Computed values

La4N2S3 (space group C2/c); r2SCAN; B/G: 2.14; P-wave velocity V_P: 4.66 km/s; shear-wave speed c_s: 2.50 km/s; v_m: 2.80 km/s; Debye temp.: 289 K; κ_ph,min: 0.65 W/m-K
Mg1 Pt9 V2 (space group P4/mmm); r2SCAN (remark: metallic, and in good metals electrons carry most of the heat); B/G: 2.24; P-wave velocity V_P: 4.66 km/s; shear-wave speed c_s: 2.47 km/s; v_m: 2.76 km/s; Debye temp.: 334 K; κ_ph,min: 0.88 W/m-K
ScInS2 (space group R3m); r2SCAN; B/G: 1.76; P-wave velocity V_P: 4.36 km/s; shear-wave speed c_s: 2.48 km/s; v_m: 2.76 km/s; Debye temp.: 290 K; κ_ph,min: 0.65 W/m-K
ordered Ba0.5Ca0.5Mg (space group P4/mmm); r2SCAN (remark: metallic, and in good metals electrons carry most of the heat); B/G: 1.63; P-wave velocity V_P: 3.79 km/s; shear-wave speed c_s: 2.20 km/s; v_m: 2.44 km/s; Debye temp.: 220 K; κ_ph,min: 0.42 W/m-K
Cu1 Sc2 Se1 (space group Cmcm); r2SCAN (remark: metallic, and in good metals electrons carry most of the heat); B/G: 1.92; P-wave velocity V_P: 5.48 km/s; shear-wave speed c_s: 3.04 km/s; v_m: 3.38 km/s; Debye temp.: 377 K; κ_ph,min: 0.90 W/m-K
post-perovskite CaIrO3; r2SCAN; B/G: 2.18; P-wave velocity V_P: 5.93 km/s; shear-wave speed c_s: 3.16 km/s; v_m: 3.53 km/s; Debye temp.: 469 K; κ_ph,min: 1.4 W/m-K; vs measured: Debye temperature = 433 K (polycrystal, calorimetric, Cp/T against T^2 below 14 K)
Rb3 S3 Sb1 (space group P2_13); r2SCAN+rVV10; B/G: 2.00; P-wave velocity V_P: 2.91 km/s; shear-wave speed c_s: 1.59 km/s; v_m: 1.78 km/s; Debye temp.: 164 K; κ_ph,min: 0.33 W/m-K
Ag3 Cu1 O6 Rh2 (space group C2/m); r2SCAN; B/G: 4.12; P-wave velocity V_P: 5.19 km/s; shear-wave speed c_s: 2.22 km/s; v_m: 2.51 km/s; Debye temp.: 323 K; κ_ph,min: 1.0 W/m-K